Simulation summary

| Formula | Space group | Case | expt. | Functional | Remark | me* [mₑ] |
|---|---|---|---|---|---|---|
| ordered CaZr0.5Ti0.5O3 | R3m | - | - | PBEsol | - | 1.07 |
| gamma-BrCu | F-43m | - | electron mass 0.21 m_e (quoted handbook value) | PBE | - | 0.13 |
| Mg2S3Sn | Immm | - | - | PBE+D3(BJ) | - | 0.36 |
| ScPbSe2I | I-4m2 | - | - | PBEsol | - | 0.24 |
| AlGaInO6Sc | Cm | under uniaxial strain of +1.6% in the [010] direction | - | PBE | - | 0.34 |
| γ-N4Si3 | - | (001) plane strained biaxially by -1.5% | N4Si3 (amorphous): electron mass 0.5 m_e (film, approximate value) | r2SCAN | - | 0.38 |
| tetragonal perovskite BaO3Ti | - | - | electron mass 6.5 m_e | PBE | - | 0.66 |
| HfSSe | - | free-standing 2D crystal | - | LDA | doubtful: the result may have an error that comes from the set-up or the analysis | 0.62 |
| Al6GaP7 | R3m | - | - | LDA | - | 0.33 |
| BaHfO6PbZr | Pmmm | under uniaxial strain of +2% in the [010] direction | - | rSCAN | doubtful | 0.71 |
| ordered AgCl0.6I0.4 | Immm | - | - | PBE | - | 0.21 |
| ordered In0.75Al0.25P | P-43m | (001) plane strained biaxially by +1.2% | - | WC | - | 0.10 |
| ordered PbZr0.5Hf0.5O3 | R3m | - | - | PBE | - | 0.37 |
| ordered Ba0.5Sr0.5TiO3 | P4mm | (001) plane strained biaxially by -1.5% | - | rSCAN | doubtful | 0.63 |
| B2CaO6Pt | R-3 | - | - | PBE | doubtful | 2.83 |
| O6PbSr2Ti | I4/m | - | - | LAK | - | 0.39 |
| ordered MgTe0.75Se0.25 | P-43m | - | - | r2SCAN | - | 0.23 |
| O3PbSi | Pm-3m | (111) plane strained biaxially by -0.8% | - | PBE+SOC | - | 0.29 |
| ordered Hg0.5Zn0.5SnO3 | R3 | (0001) plane strained biaxially by +2.4% | - | PBE | - | 0.10 |
| CdVAsO6 | P-1 | - | - | r2SCAN | doubtful | 2.83 |
| ordered Sn0.25Si0.25Ge0.5O2 | P2/m | +2.25% [001]/[010] shear strain | - | LDA | - | 0.28 |
| O3SiZn | Imm2 | under biaxial strain of +2.4% in the (100) plane, other dimensions fixed | - | PBEsol | - | 0.30 |
| GeInSbTe4 | - | free-standing 2D crystal | - | LDA | - | 0.24 |
| In5N6Sc | P31m | - | - | r2SCAN | - | 0.15 |